crystal	symmetry	theory	result	lab value
scheelite-type BaMoO4	I41/a	HSE	lattice constant c 12.808 Å	a = 5.57, c = 12.786 Å (tetragonal)
monoclinic ZrO2	P21/c	r²SCAN	lattice constant c 5.331 Å	a = 5.147, b = 5.205, c = 5.319 Å (powder XRD, on the paper's own axes)
tetragonal BiOCl	P4/nmm	r²SCAN	lattice constant c 7.591 Å	a = 3.892, c = 7.376 Å (tetragonal, powder, XRD)
diyttrium carbide electride	R3̄m	r²SCAN	lattice constant c 18.407 Å	a = 3.617, c = 17.96 Å (anti-CdCl2 type)
scheelite-type calcium molybdate	-	r²SCAN	lattice constant c 11.379 Å	a = 5.226, c = 11.43 Å (scheelite, 298 K, X-ray diffraction)
1T-vanadium diselenide	-	r²SCAN	lattice constant c 6.388 Å	a = 3.348, c = 6.122 Å (CdI2 type)
tetragonal thallium monoselenide	-	r²SCAN	lattice constant c 7.087 Å	a = 8.02, c = 7 Å (tetragonal, single crystal, X-ray diffraction)
triclinic Tl₄Ta₂S₁₁ (thallium tantalum sulfide)	P1̄	r²SCAN	lattice constant c 13.342 Å; cell angle α 72.22 degrees; cell angle β 89.09 degrees; cell angle γ 85.26 degrees	-
BiTeCl	P63mc	r²SCAN	lattice constant c 13.107 Å	a = 4.245, c = 12.399 Å (hexagonal layered low-pressure phase, single crystal, single-crystal XRD)
ilmenite FeTiO3	R-3	GGA-PBEsol	lattice constant c 13.870 Å	a = 5.088, c = 14.073 Å (ilmenite, 298 K)
tetragonal lanthanum copper oxytelluride	P4/nmm	GGA-PBEsol	lattice constant c 9.189 Å	a = 4.181, c = 9.344 Å
AlB2-type manganese diboride	-	GGA-PBE	lattice constant c 2.947 Å	a = 3.009, c = 3.037 Å (hexagonal)
monoclinic boron sulfide	P2₁/c	r²SCAN	lattice constant c 19.062 Å	-